First-principles data

r²SCAN+rVV10 gives AcZn₂PN₄ (space group #121) (biaxial ε∥ = +1.5%, (100) plane) a calculated direct band gap of 2.131 eV.
DFT-PBEsol gives Sc₂RuPt (space group #123) (biaxial ε∥ = +1%, (100) plane) a V/N of 17 Å³/atom.
r²SCAN+D3(BJ) predicts that SiP (space group P63/mmc) has a ρ of 3.270 g/cm^3, a mean NN distance of 2.469 angstrom, a lattice constant a of 3.410 angstrom, a c-axis lattice parameter of 5.956 angstrom and a closest interatomic contact involving silicon of 2.469 angstrom. In the lab, SiP (Cmc21) shows a density of 2.4 g/cm³ (powder).
r²SCAN+rVV10 predicts that CsRb₂MnO₄ (space group #82) has a largest local magnetic moment (spin contribution) of 1.563 Bohr magnetons.
DFT (LDA) predicts that BaZnO2 (space group Cmcm) (-0.5% biaxial strain in the (001) plane) has a V/N of 15 Å³/atom. Experimentally, unstrained BaZnO2 (P3121) has a volume of 16.84 Å³/atom (diffraction).
DFT (LDA) gives PtSnTe3S (space group P3m1) (+1% uniaxial strain along [11-20]) (remark: doubtful: it relaxed to a cell whose proportions differ from the given one's by over 8%) a calculated E_gap of 0.0 eV.
DFT-PBEsol gives Ni4AlAs3 (space group P-6m2) an E_f of -0.4 eV atom⁻¹.
CAM-B3LYP predicts that RbSrH₂F (space group #123) (keeping the RbCaH₂F lattice) has a lowest optical-branch frequency at the BZ center (negative for an imaginary mode) of -120.3 cm-1.
WC predicts that ScGaAl2N4 (space group P-42m) has a V/N of 12 Å³/atom.
HSE12s gives YZrB4 (space group P6/mmm) (1 + 1 superlattice) a calculated E_gap of 0.0 eV.
DFT-r2SCAN gives BaAuIn₂Si (space group #107) an electrical resistivity at 300 K of 22 μΩ-cm.
DFT-PBEsol gives FeSi-type RuSi (space group #198) (uniaxial strain ∥ [110]: +1%) a strain energy Es of 1.189 meV/atom and a longitudinal stress in uniaxial tension (+) or compression (−) of 2.939 GPa.